Simulation summary

r2SCAN run on NbPd2 (Immm) finished: cell parameter a = 2.827 Å, b = 3.928 Å, unit-cell edge length c = 8.415 Å, density ρ = 10.87 g cm⁻³, nearest-neighbor distance averaged over all atoms = 2.795 Å, shortest Nb–X distance (X in the first shell) = 2.795 Å
HSE06 run on LiIrTe2 (P-3m1), +4.5% shear strain between [11-20] and [1-100] finished: calculated energy gap = 0.39 eV
LDA run on BaLiSH (#129) finished: formation energy per atom = -1.29 eV atom⁻¹
PET-MAD-S 1.6 (machine-learned potential) run on RuTaGe (#187) finished: C44 = 29.14 GPa, isotropic Poisson ratio (VRH) = 0.382, polycrystalline longitudinal sound velocity = 4.518 km s⁻¹, transverse sound velocity v_t of the polycrystalline aggregate = 1.973 km s⁻¹, Debye temperature derived from elastic moduli = 267.4 K
r2SCAN run on Nb4AsP3 (#25), -4.5% equibiaxial strain in (001) finished: volume = 15.6 Å³/atom
PBEsol run on MgSr2B2S6 (#12) finished: hole eff. mass (directional harmonic avg.) = 0.615 m₀, maximum zone-centre phonon frequency ω_max of the modelled cell = 862.4 cm-1
HSE06 run on InCuPd2 (#139) finished: volume = 15.4 Å³/atom
PET-OMAD-S+D3(BJ) (machine-learned potential) run on BSeCl (#38), +2% uniaxial deformation along [010] (remark: doubtful: it relaxed to a cell whose proportions differ from the given one's by over 8%) finished: lowest optical phonon frequency at Γ (imaginary shown as negative) = 62.98 cm-1
LDA run on Al2GaInP4 (#111) finished: formation energy per atom = -0.45 eV atom⁻¹
HSE06 run on MgSe2 (#58), lattice parameters set to MgTe2 values (remark: without LO-TO splitting) finished: highest phonon wavenumber at q = 0 (without LO–TO splitting) = 252 cm-1
r2SCAN+SOC run on NaRhF6 (R-3) finished: largest single-site spin moment (m_max) = 1.233 μB, largest orbital moment magnitude on any atom = 0.006 μB
PBEsol run on Co2NiSn3 (C2/m) finished: formation energy per atom = 0.02 eV atom⁻¹
PBEsol run on AuHf (#123) finished: density of states within about 0.2 eV of the Fermi energy = 0.990 states/eV per atom, mean Fermi speed = 5.520 10⁵ m/s, directionally averaged bare plasma frequency = 7.072 eV, free-carrier plasma energy in the ab plane = 7.486 eV, bare c-axis plasma frequency ω_p,c = 6.160 eV, mean ρ_0 × λ over crystal directions = 6.354 10⁻¹⁶ Ω m²
LDA run on PbV5 (#65) finished: density of states within about 0.2 eV of the Fermi energy = 0.947 states/eV per atom
PBEsol run on InGaF4 (#15) finished: hole eff. mass (directional harmonic avg.) = 0.981 m₀, modulus of rigidity (Hill average) = 20.92 GPa, Young's modulus (Voigt–Reuss–Hill average) = 52.96 GPa, isotropic Poisson ratio (VRH) = 0.266, polycrystalline longitudinal sound velocity = 3.598 km s⁻¹
r2SCAN+rVV10 run on NbTaMg4N6 (#5) finished: volume = 12.2 Å³/atom
SCAN run on GaZnZr4 (#97) (remark: doubtful: it includes the strain energy of another functional's geometry) finished: formation energy per atom = -0.40 eV atom⁻¹
HSE06+BSE run on NaHSe (Cc) finished: E_b (lowest direct exciton) = 0.906 eV, first bright exciton energy E_X = 2.829 eV, refractive index at λ = 589 nm from the Bethe–Salpeter equation = 1.986
PBEsol run on GaInCu2O4 (#10) finished: calculated E_g (direct) = 0.607 eV
GFN1-xTB (tight binding) run on Pt2ZrSSe5 (#156) (remark: doubtful: it relaxed to a cell whose proportions differ from the given one's by over 8%) finished: volume = 19.8 Å³/atom
B3LYP run on HgCd2Mg3Se6 (#156), lattice parameters set to Mg3Cd2HgS6 values finished: calculated energy gap = 2.20 eV
optB88-vdW run on TiVCN (#160), pressure: 7.5 GPa finished: density of states within about 0.2 eV of the Fermi energy = 0.425 states/eV per atom, mean Fermi speed = 4.232 10⁵ m/s
r2SCAN+D3(BJ)-ATM run on RhBi2 (#12) (remark: doubtful) finished: density of states within about 0.4 eV of the Fermi energy = 0.684 states/eV per atom
r2SCAN run on AgScO2 (#194), -1% equibiaxial strain in (0001) finished: calculated energy gap = 2.50 eV; vs experiment: unstrained AgScO2 (R-3m): optical gap = 3.8 eV (powder, diffuse reflectance)